With vdW-DF-cx, we obtain for cubic Y₂O₃ a longitudinal sound velocity of 6.83 km/s, a transverse acoustic velocity of 3.63 km/s and a θ_D of 491 K. As measured, Y2O3 (Ia-3) has a longitudinal speed of sound of 6.931 km/s (polycrystal, 99.7% dense, ultrasonic), a transverse speed of sound of 3.712 km/s (polycrystal, 99.7% dense, ultrasonic) and a Debye temperature of 465 K (cubic, single crystal).

Calculations on BeTe [F-43m] with r2SCAN0 yield a high-frequency dielectric constant of 6.49. When it is measured, the electronic permittivity is 7 (zinc blende, 298 K, infrared reflection).

With RPBE, we obtain for La4Cu6MnS10 [P-1] a formation energy per atom of -1.14 eV per atom.

Calculations on cubic SrF2 [Fm-3m] with B3LYP yield a cell length a of 5.853 Å. In the lab, SrF2 (Fm-3m) shows a = 5.799 Å (fluorite).

With DFT (PBE), we obtain for RbCuZrS3 [Cmcm] a cell length a of 3.784 Å, a unit cell dimension b of 14.960 Å and a c-axis length of 9.842 Å. Experimentally, RbCuZrS3 (Cmcm) has a = 3.76 Å (single crystal, 293 K, single-crystal X-ray diffraction, on the paper's own axes).

With HISS, we obtain for CsTbCdSe₃ [Cmcm, No. 63] (structure relaxed with r2SCAN+rVV10) (remark: 4f levels left out) a calculated direct gap E_g^dir of 3.51 eV. In the lab, it shows a band gap of 2.67 eV (single crystal, (010) face).

Calculations on inverse spinel CoFe₂O₄ [Imma, No. 74] with hybrid DFT (HSE06) yield a spin contribution to the Co magnetic moment of 2.58 μ_B and a spin contribution to the Fe magnetic moment of 4.00 μ_B.

With revPBE, we obtain for pyrite-type RhSe₂ a cell volume per atom of 19.1 A^3/atom. Experiment gives it a volume of 17.84 Å³/atom (diffraction).